Simulation summary

[AK13] orthorhombic ZnGaNO (Pca2_1, #29): optical transition energy (median) = 9.040 eV
[MACE-MPA-0 (machine-learned potential)] Ta2CoAl3 (P63/mmc): formation energy per atom = -0.43 eV atom⁻¹
[revPBE0] trigonal In2AlPAs2 (P3m1, #156), under an applied pressure of 3 GPa: calculated VBM–CBM gap = 2.11 eV
[r²SCAN] cubic VRe2 (Fd-3m, #227): mean density of states in a window of roughly ±0.2 eV centred on EF = 0.704 states/eV per atom, spin polarization near the Fermi level = -13.88 %, maximum atom-resolved spin moment = 1.590 μB
[r2SCANh] triclinic MgSb4O8 (P-1, #2), lattice fixed to that of MgBi4O8: calculated VBM–CBM gap = 2.41 eV
[GGA-PBEsol] HfZrTi6N8 (Fmmm), +1.5% shear strain between [100] and [010]: mean density of states in a window of roughly ±0.4 eV centred on EF = 0.394 states/eV per atom, E_strain = 1.092 meV per atom, shear stress component = 2.372 GPa
[HSE06+D3] C8H4N2 (P21/c), at 0.5 GPa: length of lattice vector a = 3.822 Å, lattice constant b = 6.978 Å, c-axis lattice parameter = 11.66 Å, calculated density = 1.389 g cm⁻³, average nearest-neighbor distance = 1.147 Å, distance from hydrogen to the closest atom in its first coordination shell = 1.080 Å [experiment: C8H4N2 (P21/c): a = 3.868, b = 7.08, c = 12.127 Å (single crystal, 293 K, single-crystal diffraction, on the paper's own axes)]
[r2SCAN+SOC] Pd2Ag (I4/mmm): mean density of states in a window of roughly ±0.2 eV centred on EF = 0.920 states/eV per atom
[r²SCAN] orthorhombic Sr2Fe3O3S2 (Pbam, #55): calculated VBM–CBM gap = 0.00 eV
[GGA-PBEsol] orthorhombic Hf4Ni3Co (Pmmm, #47): calculated density = 12.89 g cm⁻³, average nearest-neighbor distance = 2.698 Å, length of lattice vector a = 3.115 Å, lattice constant b = 4.428 Å, c-axis lattice parameter = 8.863 Å, Ni-site bond length averaged over the 8 nearest neighbours = 2.712 Å
[HSEsol] SiP (Pnnm), at 8 GPa: volume = 15.9 A^3/atom [experiment: SiP (Cmc21) at ambient pressure: volume 20.64 Å³/atom (293 K, diffraction)]
[LDA] BaSrAu3Pb4As (Pmm2): mean density of states in a window of roughly ±0.2 eV centred on EF = 0.458 states/eV per atom
[r2SCAN+D3(BJ)] monoclinic C8H4Cl2N2 (C2/c, #15), under an applied pressure of 2 GPa: volume = 10.6 A^3/atom [experiment: C8H4Cl2N2 (C2/c) at ambient pressure: volume 12.25 Å³/atom (120 K, diffraction)]
[BEEF-vdW] rhombohedral V2Ti3Hf2N7 (R3m, #160) (remark: doubtful: it includes the strain energy of another functional's geometry): formation energy per atom = -1.41 eV atom⁻¹
[HSE] Ta2SnO6 (C2/c), at 5 GPa: calculated VBM–CBM gap = 2.99 eV
[GGA-PBEsol] tetragonal Rb2Cd2PBi (P4mm, #99): formation energy per atom = -0.29 eV atom⁻¹